Calculated properties

With GGA-PBEsol, we obtain for a (11-20)-oriented Al₄AsSb₃ surface (R3m, #160) (thickness t = 10.7 Å) a surface energy γ of 0.62 J/m^2.
With HSE06@PBE, we obtain for Mg2Cd4ZnHgTe8 (Imm2) a calculated widest DOS gap near the Fermi level EF of 1.349 eV and a calculated ε(lowest unoccupied) − ε(highest occupied) of 1.349 eV.
Calculations on Sn₄S₅Se₃ (Pm, #6) with PBE+D3(BJ)+SOC (remark: doubtful) yield an effective mass of electrons of 0.34 m_0.
Measurements on PbSe (rocksalt, Fm-3m) find a smallest direct gap of 0.29 eV (300 K). Calculations on PbSe (lead(II) selenide) (Cmcm, #63) with LDA yield a calculated Eg^dir of 0.659 eV.
With GGA-PBEsol, we obtain for a (11-20)-oriented Sn₂GeSeTe₂ surface (P3m1, #156) (thickness t = 4.3 Å) a calculated Eg^dir of 0.994 eV.
With LDA, we obtain for Ga₂SeS (P3m1, #156) a calculated energy band gap of 1.10 eV.
Calculations on normal spinel magnesium orthostannate with rigid-ion Morse (force field) yield a Hill-averaged shear modulus GH of 49.04 GPa, an aggregate Young's modulus Y (VRH) of 132.5 GPa, an elastic stiffness c11 of 173.5 GPa, an elastic stiffness c12 of 135.9 GPa and an elastic stiffness c44 of 91.14 GPa.
Calculations on the (11-20) surface of InGaZnO4 (R3m) (8.2 Å film) with LDA yield an EA of 4.87 eV.
With GGA-PBE, we obtain for the (110) surface of cubic KBH4 (F-43m) (9.5 Å film) a surface energy γ of 0.20 J/m^2.
With r²SCAN, we obtain for a (010)-oriented Mg₂Zn₄S₃Te₃ surface (Cm, #8) (thickness t = 12.4 Å) an ionization potential (IP) of 5.72 eV.
Calculations on a (100)-oriented orthorhombic zinc silicon nitride surface (thickness t = 7.9 Å) with GGA-PBEsol yield a surface energy γ of 2.05 J/m^2.
In the lab, AgInO2 (R-3m) shows a band gap of 2.1 eV (3-layer polytype, powder, diffuse reflectance). Calculations on delafossite silver indium oxide (R-3m, #166) with LAK yield a calculated energy band gap of 0.97 eV.
With GGA-PBEsol, we obtain for a (11-20)-oriented InAu₂Bi surface (P-6m2, #187) (thickness t = 6.6 Å) a work function of 4.42 eV.
With PBE+D3, we obtain for BiSb₃STeSe₄ (Cm, #8) (remark: doubtful: the gap is so narrow that the bands may be inverted) an effective mass of electrons of 0.14 m_0.
With PBEsol+U, we obtain for the neutral point defect Baᵢ in benitoite-type BaTiSi₃O₉ (28 atoms per supercell) (remark: doubtful: a missing or small moment may come from starting with too little spin, or none) a total spin magnetic moment of the cell of 0.000 μB and a maximum site-projected spin moment of 0.000 μB.
Calculations on Cl substituting for S (next to 3 Zr) in HfZrS4 (P-3m1) (1 in 16) with rev-vdW-DF2 yield a ΔE_sub of -0.32 eV.